{"formula": "NiLaN", "sg": "P4_2/mmc", "case": "O(N), site fraction 1/8", "xc": "PBEsol", "substitution energy E_sub [eV]": -2.01}
{"formula": "Co7Ti4Ge6", "sg": "Im-3m", "case": "Ni(Ti), 25% Ni-doped", "xc": "r2SCAN", "density of states within about 0.4 eV of the Fermi energy [states/eV per atom]": 0.548}
{"formula": "GaCuMn", "sg": "P-6m2", "case": "(11-20)-oriented surface, d_slab = 10.2 Å", "xc": "HSEsol", "remark": "doubtful", "E_vac − E_F [eV]": 4.60}
{"formula": "BiCa", "sg": "P4/mmm", "case": "(1 1 0)-oriented surface, d_slab = 10.5 Å", "xc": "r2SCAN", "surface energy γ [J m⁻²]": 0.43}
{"formula": "BiTaNa2O6", "sg": "R3", "case": "Ti(Bi), site fraction 1/4", "xc": "PBEsol", "remark": "doubtful", "net spin magnetization integrated over the cell [μB]": 0.333, "largest atomic spin magnetic moment [μB]": 0.035}
{"formula": "Fe3CrNb2", "sg": "P6_3/mmc", "xc": "PBEsol", "softest optical mode frequency at q = 0 (negative if unstable) [cm^-1]": 99.27}
{"formula": "Ga2Co3V", "sg": "P4/mmm", "case": "(1 1 0)-oriented surface, d_slab = 11.4 Å", "xc": "r2SCAN", "E_vac − E_F [eV]": 4.82}
{"formula": "Zr2Ru3PdSi3", "sg": "Amm2", "case": "neutral Si vacancy (next to 1 Pd, 6 Ru and 2 Zr), 36-atom cell", "xc": "HSE12s", "density of states within about 0.4 eV of the Fermi energy [states/eV per atom]": 0.390}
{"formula": "wurtz-stannite CdAg2SiS4", "case": "Te(S) (site 1 of 3), 12.5% Te-doped", "xc": "B3LYP", "calculated largest gap near E_F [eV]": 1.714, "calculated E_LUMO − E_HOMO [eV]": 1.714, "observed": "undoped CdAg2SiS4 (Pmn21): band gap 2.56 eV (powder, diffuse reflectance)"}
{"formula": "Ag4Sr2SbAs3", "sg": "P-4m2", "xc": "WC", "density of states within about 0.4 eV of the Fermi energy [states/eV per atom]": 0.245}
{"formula": "V3S2", "sg": "I4/mmm", "xc": "rVV10", "remark": "without LO-TO splitting", "highest optical phonon frequency at Γ [cm^-1]": 392}
{"formula": "LaRuNAs", "sg": "P4/nmm", "case": "(100) surface, 8.1 Å film", "xc": "r2SCAN+SOC", "E_vac − E_F [eV]": 3.17}
{"formula": "Ag2SiS3", "sg": "P2_1/c", "case": "Hg(Ag) (4-fold site), site fraction 1/8", "xc": "PBEsol", "calculated largest gap near E_F [eV]": 0.917, "calculated E_LUMO − E_HOMO [eV]": 0.000}
{"formula": "SnPt7Pd", "sg": "Imm2", "xc": "r2SCAN", "density [g/cm3]": 18.69, "mean NN distance [Å]": 2.786, "a [Å]": 4.003, "b [Å]": 8.436, "cell parameter along the c axis [Å]": 8.369, "average distance between Pd and its 12 nearest neighbours [Å]": 2.808}
{"formula": "FePt2Zn", "sg": "P4/mmm", "case": "Au substituting for Fe, 1 in 8", "xc": "PBEsol+DMFT", "highest long-lived on-site d-electron moment in the paramagnetic (PM) phase [μB]": 2.838, "largest instantaneous d-shell magnetic moment [μB]": 2.981}
{"formula": "LaScTiIr2", "sg": "I-4m2", "xc": "r2SCAN", "a [Å]": 4.291, "cell parameter along the c axis [Å]": 11.40}
{"formula": "Ti3Zr5O4", "sg": "Cm", "xc": "SevenNet-l3i5 (machine-learned potential)", "formation energy per atom [eV atom⁻¹]": -1.78}
{"formula": "scheelite-type zirconium silicate", "case": "Sn(Zr), site fraction 1/8", "xc": "DSH", "calculated largest gap near E_F [eV]": 6.341, "calculated E_LUMO − E_HOMO [eV]": 6.341, "observed": "undoped ZrSiO4 (I41/amd): band gap 7.1 eV (estimate from synchrotron-excited luminescence spectra)"}
{"formula": "CdAg2SiS3Te", "sg": "Cm", "case": "(0 1 0)-oriented surface, d_slab = 15.7 Å", "xc": "PET-OMat-S (machine-learned potential)", "surface energy γ [J m⁻²]": 0.24}
{"formula": "BiCuO3", "case": "(100) film, thickness t ≈ 10 Å (ordered-cell indices)", "xc": "PBEsol", "a [Å]": 5.290, "b [Å]": 7.002, "mean NN distance [Å]": 1.933, "geometric thickness (center to center of the outermost atoms) [Å]": 8.013}
{"formula": "Au2Sc3Mg", "sg": "P4/mmm", "case": "(1 1 0)-oriented surface, d_slab = 9.7 Å", "xc": "optB88-vdW", "density of states within about 0.2 eV of the Fermi energy [states/eV per atom]": 1.077}
{"formula": "NiSi", "case": "(001) film, about 8 Å thick, with Pt for the outermost Ni", "xc": "HSE06", "density of states within about 0.2 eV of the Fermi energy [states/eV per atom]": 0.237}
{"formula": "BaLi2SiSTe3", "sg": "Cm", "xc": "LDA", "hole effective mass (harmonic mean over directions) [mₑ]": 0.536}
{"formula": "CaPtPdGa2", "sg": "I-4m2", "case": "neutral Pd vacancy, 25-atom cell, from the pure elements", "xc": "LDA", "remark": "doubtful: it includes the strain energy of another functional's geometry", "formation enthalpy [eV]": 1.45}
{"formula": "TaHfSe2Te2", "sg": "C2/m", "case": "sheet, 2-layer", "xc": "r2SCAN+D3(BJ)", "remark": "doubtful", "density of states within about 0.2 eV of the Fermi energy [states/eV per atom]": 0.477}
{"formula": "RhSmSr3O6", "sg": "R-3c", "xc": "r2SCAN", "remark": "doubtful: the cell isn't fully relaxed", "largest atomic spin magnetic moment [μB]": 4.952}
{"formula": "PtPd8Zn2", "sg": "C2/m", "xc": "PBEsol", "volume [Å³/atom]": 14.3}
{"formula": "Zn2RuHf3", "sg": "P4/mmm", "case": "(1 1 0)-oriented surface, d_slab = 4.6 Å", "xc": "HSE06", "E_vac − E_F [eV]": 4.18}
{"formula": "InPS2Se2", "sg": "C2", "case": "(100) surface, 11.8 Å film", "xc": "HSE06", "electron affinity (EA) [eV]": 4.07}
{"formula": "α-zirconium diiodide", "sg": "P2_1/m", "case": "sheet, 2-layer", "xc": "HSE12", "calculated minimum direct energy gap [eV]": 0.959, "observed": "bulk ZrI2 (α (β-MoTe2 type), P21/m): band gap 0.1 eV (approximate, electrical)"}
{"formula": "Zn2CdS3", "sg": "Imm2", "case": "(1 0 0)-oriented surface, d_slab = 7.7 Å", "xc": "rev-vdW-DF2", "IP [eV]": 6.14}
{"formula": "NbTaGe", "sg": "Pnma", "xc": "HSE06", "calculated bandgap [eV]": 0.00}